Computed values

SrCaAu2Zn2 (space group P21/c), 2 + 2 superlattice
functional: DFT (PBEsol)
cell volume per atom: 21.7 Å³/atom

La2Lu2Ge2O (space group I4/mmm)
functional: HSE06 hybrid DFT
cell volume per atom: 23.5 Å³/atom

Mg2SnSiN4 (space group Pm), 2 + 2 superlattice
functional: SCAN
cell volume per atom: 12.2 Å³/atom

Si2SnGe (space group P-4m2), 1 + 1 superlattice
functional: DFT (PBEsol)
cell volume per atom: 24.0 Å³/atom

IrPb2 (space group Fm-3m)
functional: r2SCAN meta-GGA
cell volume per atom: 24.4 Å³/atom

O2PdZn (space group R-3m)
functional: r2SCAN meta-GGA
cell volume per atom: 11.5 Å³/atom

Pb2SSe (space group P4/mmm), superlattice with a 1 + 1 repeat
functional: HISS
cell volume per atom: 27.7 Å³/atom

Mo2S2SeTe (space group P3m1)
functional: rev-vdW-DF2
cell volume per atom: 20.1 Å³/atom

C2HfN2TaTi2 (space group C2/m), superlattice with a 2 + 2 repeat
functional: r2SCAN meta-GGA
cell volume per atom: 10.7 Å³/atom

ThSi2-type YSi2 (space group I41/amd)
functional: r2SCAN meta-GGA
cell volume per atom: 19.2 Å³/atom
expt.: YSi2 (P6/mmm): volume = 17.53 Å³/atom (diffraction)

PbSnTe2 (space group P-3m1), superlattice with a 3 + 3 repeat
functional: PET-MAD-S 1.6 (machine-learned potential)
cell volume per atom: 34.3 Å³/atom

wurtzite CdS (space group P63mc)
functional: r2SCAN meta-GGA
cell volume per atom: 25.5 Å³/atom
expt.: volume = 25.12 Å³/atom (diffraction)

Ge2Ni2PdPt (space group P4mm), superlattice with a 1 + 1 repeat
functional: DFT (PBEsol)
cell volume per atom: 13.3 Å³/atom

Ag2CdGaInZn (space group Pm), superlattice with a 2 + 2 repeat
functional: HSE06 hybrid DFT
remark: doubtful: the cells may differ in a second way, such as a distortion that only some of them made, so their differences needn't come from the stated change
cell volume per atom: 19.2 Å³/atom

MgCo2Zn3SnSi (space group P3m1), 1 + 1 superlattice
functional: MACE-MPA-0 (machine-learned potential)
cell volume per atom: 15.1 Å³/atom

Al3Pt3Ti2 (space group R-3m), superlattice with a 1 + 1 repeat
functional: EAM (force field)
cell volume per atom: 15.8 Å³/atom

LiNaNbSe6Ta (space group Amm2), superlattice with a 2 + 2 repeat
functional: r2SCAN meta-GGA
cell volume per atom: 34.5 Å³/atom

BaGaNbO6Sr (space group R-3m), superlattice with a 2 + 2 repeat
functional: SevenNet-0 (machine-learned potential)
cell volume per atom: 13.3 Å³/atom

CoMo2Rh (space group I4/mmm)
functional: HSE06 hybrid DFT
cell volume per atom: 13.4 Å³/atom

As2Ga3InN2 (space group P-4m2)
functional: r2SCAN meta-GGA
cell volume per atom: 17.4 Å³/atom

Na2SSeSr (space group P-3m1), superlattice with a 4 + 4 repeat
functional: PET-OMat-S (machine-learned potential)
cell volume per atom: 26.7 Å³/atom

Au2TaWZr4 (space group Pmma), superlattice with a 2 + 2 repeat
functional: r2SCAN meta-GGA
cell volume per atom: 19.7 Å³/atom

BaCs2Sb2Sr (space group Pmma), superlattice with a 2 + 2 repeat
functional: DFT (PBEsol)
cell volume per atom: 48.3 Å³/atom

cubic potassium metaniobate
functional: HSE06 hybrid DFT
cell volume per atom: 12.6 Å³/atom
expt.: KNbO3 (P4mm): volume = 12.98 Å³/atom (diffraction)